niobium silicide (NbSi$_2$), (0001)-cut slab, thickness of about 9 Å, with substitution of the outermost Nb by Ta by PBE => calculated E$_g$ 0.0 eV
CuPt-ordered InGaSb2 (R3m), (11-20) surface, 4.5 Å film by r2SCAN => calculated E$_g$ 1.3 eV; vs measured: bulk Ga0.5In0.5Sb (alloy, F-43m): band gap 0.43 eV
Bi3SbTe6 (Pm), sheet, 1 layer by GLLB-SC => calculated E$_g$ 1.6 eV
Sb$_2$S$_3$, two-dimensional (2D) nanosheet by HSE06@PBE => calculated E$_g$ 1.9 eV
wurtzite AlP (#186), (10$\bar{1}$0) surface, 10.0 Å slab by optB88-vdW => calculated E$_g$ 1.9 eV; vs measured: bulk AlP (zincblende, F-43m): band gap 2.45 eV (298 K, indirect)
NaLiNb2O6 (R3) by HSE06@PBE => calculated E$_g$ 5.1 eV
NbV3O10 (Pm) by HSEsol => calculated E$_g$ 2.4 eV
cubic CoSbS (#198) by HSE06 => calculated E$_g$ 1.3 eV; vs measured: CoSbS (Pbca): band gap 0.62 eV (single crystal, 10 K, absorption edge in optical conductivity)
tetragonal indium lithium oxide (InLiO) (#123), (110) surface, 10.4 Å slab by r2SCAN+rVV10 => calculated E$_g$ 0.0 eV
tetragonal LaOI (#129), two-dimensional (2D) nanosheet, 1 layer thick by HSE06 => calculated E$_g$ 4.8 eV; vs measured: bulk LaOI (P4/nmm): band gap 4.82 eV (powder, diffuse reflectance)
orthorhombic GeSc$_2$SeTe$_3$ (#44), (010) surface, 8.7 Å slab by HSE06 => calculated E$_g$ 0.9 eV
rhombohedral Ga$_2$TeS (#160) by HSE06@PBE => calculated E$_g$ 1.1 eV